When BaSrSe2O8 in R-3 is calculated with r2SCAN, the volume is 15.8 Å^3/atom.
We ran PET-OMat-S+D3(BJ) (machine-learned potential) on CuAgB2S4 in I-4 and found that its volume is 14.7 Å^3/atom.
We ran LAK on NiAs-type IrSn and found that its volume is 20.2 Å^3/atom. In the lab, IrSn (P63/mmc) shows a volume of 19.05 Å³/atom (diffraction).
We ran PBEsol on MoIn4 in Im-3m and found that its volume is 25.2 Å^3/atom.
We ran PBEsol on SbAsO4 in I4_1/a and found that its volume is 12.1 Å^3/atom. Experiment gives SbAsO4 (P21/m) a volume of 14.65 Å³/atom (diffraction).
We ran PBEsol on SnGe5 in P3m1 (at 1.5 GPa) and found that its volume is 24.2 Å^3/atom.
When La6Sb3Se2S in C2/m is calculated with PBEsol, the volume is 30.2 Å^3/atom.
When Li2Al in Cmmm is calculated with HISS, the volume is 16.4 Å^3/atom.
We ran PBEsol on Li2CdSnBr6 in R3 (under biaxial strain of -1.5% in the (10-10) plane) and found that its volume is 26.3 Å^3/atom.
We ran PBEsol on Hg8S3Se5 in R3m and found that its volume is 27.5 Å^3/atom.
We ran HSE06 on ordered In0.2Al0.8Sb in Cm and found that its volume is 30.4 Å^3/atom.
When Sc2SiTe in R-3m (under biaxial strain of +1% in the (10-10) plane) is calculated with r2SCAN, the volume is 23.5 Å^3/atom.
We ran HSE06 on PbBr2 in P4_2/mnm and found that its volume is 38.9 Å^3/atom. Measurements on PbBr2 (Pnma) find a volume of 30.32 Å³/atom (diffraction).
We ran HSE06 on Mg2NbPd3 in P4/mmm (under biaxial strain of +2% in the (100) plane) and found that its volume is 16.1 Å^3/atom.
When In2SeCl4 in I4/mmm is calculated with HSE06, the volume is 32.6 Å^3/atom.
When RhIrCu6 in P4/mmm is calculated with r2SCAN, the volume is 12.2 Å^3/atom.
When SrPdGe3 in I4mm (pressure: 5 GPa) is calculated with HSE06, the volume is 19.5 Å^3/atom.
We ran HSEsol on Hf2Ti2O in P-3m1 and found that its volume is 16.0 Å^3/atom.
When Sn5ZnS3Se3 in R3 is calculated with PBEsol, the volume is 29.5 Å^3/atom.
When CaSiO3 in P212121 is calculated with r2SCAN, the volume is 13.5 Å^3/atom. Measurements on CaSiO3 (P-1) find a volume of 12.18 Å³/atom (diffraction).
When Fe2AlGe in Fm-3m is calculated with SevenNet-0 (machine-learned potential), the volume is 11.7 Å^3/atom.
When Ti3TaC in Pm-3m is calculated with N12, the volume is 14.5 Å^3/atom.
When ZnTe in P6422 is calculated with SOGGA, the volume is 24.7 Å^3/atom. As measured, ZnTe (F-43m) has a volume of 28.22 Å³/atom (diffraction).
When TaSe2 in P6_3/mmc is calculated with PBEsol, the volume is 23.9 Å^3/atom. In experiments on TaSe2 (P63/mmc), the volume is 21.58 Å³/atom (diffraction).
We ran LDA on CaSnTe2 in P4/mmm and found that its volume is 30.2 Å^3/atom.
We ran r2SCAN on RbIn2TlSe4 in P-6m2 and found that its volume is 28.0 Å^3/atom.
We ran rev-vdW-DF2 on 2H-WTe2 in P6_3/mmc (+2% axial strain in the [0001] direction) and found that its volume is 25.9 Å^3/atom.
When PbBe3TeSSe2 in Cm is calculated with r2SCAN, the volume is 21.7 Å^3/atom.
When SrCa2Se3 in P-3m1 is calculated with PET-OMat-S+D3(BJ) (machine-learned potential), the volume is 26.9 Å^3/atom.
We ran PBEsol on Ti2In in Cmcm (under biaxial strain of -0.75% in the (001) plane) and found that its volume is 17.7 Å^3/atom.
When Ga4N3P in P3m1 is calculated with LDA, the volume is 13.1 Å^3/atom.
We ran PBEsol on RbInO2 in R-3m (+3% uniaxial strain along [0001]) and found that its volume is 15.6 Å^3/atom.